Simulation summary

Q: What does r²SCAN+U, with HSE06's ε∞ give for NiCaSi$_2$O$_6$ (C2/c)?
A: The static k value is 8.2.
In experiments on it, the static permittivity is 8.3 (monoclinic C2/c, ceramic, at 8-12 GHz, corrected for porosity).

Task: estimate the r²SCANh result for La$_3$SbO$_7$ (Cmcm).
Answer: static k value 30.2

Q: What does HSE06 give for MgHfO3 (R3c)?
A: The static k value is 16.0.

Q: What does HSE06 give for thorium oxide telluride (ThOTe) (P4/nmm)?
A: The static k value is 20.0.

Task: estimate the r²SCAN+rVV10 result for TaCuK₂Se₄ (Fddd, No. 70).
Answer: static k value 7.7

Q: What does HSE06 give for CdBi$_2$O$_4$ (I4$_1$/amd)?
A: The static k value is 23.5.

Task: estimate the r²SCAN0 result for AlTa2O6 (Cmmm).
Answer: static k value 25.3

Q: What does r²SCAN, with HSE06's ε∞ give for VZrO$_4$ (P2/c)?
A: The static k value is 24.9.

Q: What does r²SCAN give for LBGO stillwellite (P3$_1$)?
A: The static k value is 11.4.

Task: estimate the r²SCAN+U, with HSE06's ε∞ result for double perovskite strontium copper tellurate.
Answer: static k value 14.3

Task: estimate the r²SCANh result for Th$_2$N$_2$Te (I4/mmm).
Answer: static k value 31.4

Q: What does r²SCAN give for Zn$_2$GeS$_4$ (I$\bar{4}$)?
A: The static k value is 8.8.

Q: What does r²SCAN give for GaZn$_2$CuS$_4$ (I$\bar{4}$)?
A: The static k value is 9.0.

Task: estimate the r²SCAN+U, with HSE06's ε∞ result for Sr2Fe2O5 (Ima2).
Answer: static k value 18.4

Q: What does r²SCAN, with HSE06's ε∞ give for Gd2ZnTiO6 (P21/c)?
A: The static k value is 31.4.

Q: What does r²SCANh give for rutile germanium(IV) oxide (P4$_2$/mnm)?
A: The static k value is 12.4.
When it is measured, the static permittivity is 14.5 (single crystal, in the basal plane, infrared reflectance).

Q: What does r²SCAN+rVV10 give for Cu2ZnSiSe2S2 (C2)?
A: The static k value is 9.7.

Task: estimate the r²SCAN+rVV10 result for ErNa$_2$KI$_6$ (C2).
Answer: static k value 6.1

Task: estimate the r²SCAN+rVV10 result for chalcopyrite lithium selenoindate.
Answer: static k value 8.2
As measured, LiInSe2 (orthorhombic, Pna21) has a static permittivity of 8.5.

Task: estimate the r²SCANh result for Mg$_2$Ge$_3$O$_8$ (C2/m).
Answer: static k value 9.1

Task: estimate the r²SCANh result for Na$_7$SbO$_6$ (R3).
Answer: static k value 8.1

Task: estimate the HSEsol result for BBN (BaBi$_2$Nb$_2$O$_9$) (Cmc2$_1$).
Answer: static k value 68.3
In experiments on BaBi2Nb2O9 (I4/mmm), the static permittivity is 280 (ceramic, 298 K, small-signal, approximate).

Task: estimate the HSE06+D3 result for 1T-HfS2 (P-3m1).
Answer: static k value 23.4
When HfS2 (P-3m1) is measured, the static permittivity is 20.5 (CdI2 type, in the basal plane, 298 K, infrared reflectance).

Q: What does HSE06 give for CdPt3O6 (Cmmm)?
A: The static k value is 11.6.

Task: estimate the HSEsol result for BeCu$_2$SiTe$_4$ (I$\bar{4}$2m).
Answer: static k value 10.1

Task: estimate the r²SCAN+rVV10 result for Au$_2$BaSiSe$_4$ (C222$_1$).
Answer: static k value 11.9

Q: What does r²SCAN give for InY$_3$O$_6$ (Ia$\bar{3}$)?
A: The static k value is 12.1.

Task: estimate the r²SCAN, with HSE06's ε∞ result for manganese(II) carbodiimide (MnCN$_2$) (R$\bar{3}$m).
Answer: static k value 11.4

Q: What does r²SCANh give for ZrCa$_2$O$_4$ (P4$_1$22)?
A: The static k value is 12.0.

Task: estimate the r²SCAN, with HSE06's ε∞ result for SnMn$_2$MgO$_6$ (R3).
Answer: static k value 16.7

Q: What does r²SCANh give for ZnY$_2$O$_4$ (Fd$\bar{3}$m)?
A: The static k value is 15.6.

Task: estimate the HSE06 result for normal spinel magnesium aluminium oxide.
Answer: static k value 8.0
Measurements on MgAl2O4 (Fd-3m) find a static permittivity of 8.6 (spinel, ceramic, plasma-sprayed free-standing coating, at 10 kHz).